HgTlAsS3 (space group Cmce, #64) by r²SCAN+rVV10 → density 6.36 g/cm³, energy above the lowest-energy combination of other phases 1 meV per atom, cohesive energy (E_coh) 2.86 eV/atom [lab value: HgTlAsS3 (christite, P21/c): density 6.2 g/cm³ (directly measured, synthetic sample)]
BiTlO2 (space group P2/c, #13) by DD-r²SCANH with spin-orbit coupling → computed bandgap 2.0 eV
SnNiTh(101) surface (space group Pnma, #62) by RPBE → E_ads(dissociated CH4, adjacent fragments, RPBE) -0.02 eV
BeSr3O3Te (space group P6_3/mmc, #194) by HSE → computed minimum vertical gap between the valence and conduction bands 3.68 eV
CdMgSiSe4 (space group I-4, #82) by G0W0 with the Wannier-Mott model (from r²SCAN) (remark: estimated for the indirect exciton, with the direct one at 3.39 eV, and with the binding by the Wannier-Mott model) → computed optical gap E_opt from G_0W_0 plus the Bethe-Salpeter equation 3.29 eV
B2 TiOs (space group Pm-3m), (211) surface by GGA-PBE → γ_surf 3.1 J m-2
rock-salt VH (space group Fm-3m), (100) surface by r²SCAN → electron work function 4.1 eV
Ba2Ca2Ti2O9 (space group Pc, #7) by r²SCAN → magnetization M 0.0 Bohr magnetons per atom
PdAsSe(001) surface (space group Pca2_1, #29) by RPBE → DFT-RPBE adsorption energy E_ads of C 3.94 eV
LiMoO3Cl (space group P21/m) by HSE → computed bandgap 2.3 eV
Ba2RhIrSb2 (space group P-4m2) by r²SCAN+rVV10 → ΔH_f -0.7 eV/atom
Ga2ZnCaO5 (space group Cmcm, #63), neutral V_{O}, in the oxygen-rich limit by r²SCAN → ΔE_f 5.3 eV
Hf2AsTe2 (space group R3m, #160) by r²SCAN+rVV10 → ΔH_f -1.0 eV/atom
2H β-copper(I) thiocyanate by r²SCAN+rVV10 → average volume per atom 17 A^3/atom [lab value: CuSCN (Pbca): volume 16.53 Å³/atom (diffraction)]
La2GdAcO6 (space group P21) by r²SCAN → computed bandgap 4.5 eV
Al2Pt2La (space group I4/mmm, #139), H_{i} by r²SCAN → E_bind (single H interstitial) -0.03 eV, ΔV on adding one H atom 4.7 Å3, change in the cell's net magnetic moment due to a single hydrogen interstitial 0.00 μ_B
LaRh4B4 (space group P42/n) by r²SCAN → average volume per atom 13 A^3/atom
Si in +2% strained Ge(001) in the presence of Te (Δμ = −0.08 eV) by r²SCAN → γ_surf 0.229 J m-2, clearing potential Δμ_clear -0.924 eV, distance from a phase boundary 0.84 eV, segregation energy (E_segr) -0.108 eV
ZrO2: monoclinic ZrO2 with 1 Nb added, and 1 O and 1 Zr removed, in charge state +1, structure 6c28d2 by our DFT code (PBEsol) → E − E_initial -0.50 eV
IrNa3Cl6 (space group P-31c, #163) by r²SCAN → ΔH_f -1.5 eV/atom
Na2NiO2 (space group Immm) by r²SCAN → density 3.74 g/cm³, energy above the lowest-energy combination of other phases 6 meV per atom, cohesive energy (E_coh) 3.88 eV/atom
Cs2Pt3CdTl4 (space group P6/mmm) by r²SCAN → ΔH_f -0.3 eV/atom
Pt2La2Ca (space group Cmmm, #65) by r²SCAN+rVV10 → magnetization M 0.0 Bohr magnetons per atom
threefold vacancy in HfO2 at Δμ(O) = −3.7 eV by our DFT code (r²SCAN, Freysoldt) (remark: Fermi level 2 eV below the conduction edge) → E^f 2.17 eV
Pb2MgGe2O7 (space group P-421m) by r²SCAN → density 6.29 g/cm³, energy above the lowest-energy combination of other phases 28 meV per atom, cohesive energy (E_coh) 4.77 eV/atom
Ni5Al (space group P2/m) by r²SCAN (remark: the magnetic order is undecided) → magnetization M 0.0 Bohr magnetons per atom
MgO: MgO with 4 H added and 1 Mg removed, in charge state +2, structure 80667e by our DFT code (PBEsol) → E − E_initial -0.12 eV
RaNiSi (space group Pnma), (101) surface, no spin by r²SCAN → electron work function 1.9 eV
CaCsAs (space group P6_3/mmc, #194) by HSE → computed bandgap 0.9 eV
PtGeS (space group Pca21), no spin by r²SCAN+rVV10 → average volume per atom 17 A^3/atom
NpOS (space group P4/nmm) by r²SCAN → magnetization M 1.0 Bohr magnetons per atom
BAs doped to 10^18.8 cm⁻³ with beryllium and grown at 900 °C with the anion chemical potential a fraction 0.5 of the way from the anion-poor to the anion-rich limit by VASP (PBEsol with hybrid band edges) → log10 p (cm^-3) 18.80, acceptor level E_A 0.0474 eV, log10 of the solid solubility limit in atoms/cm³ 19.22, supersaturation Δμ -0.199 eV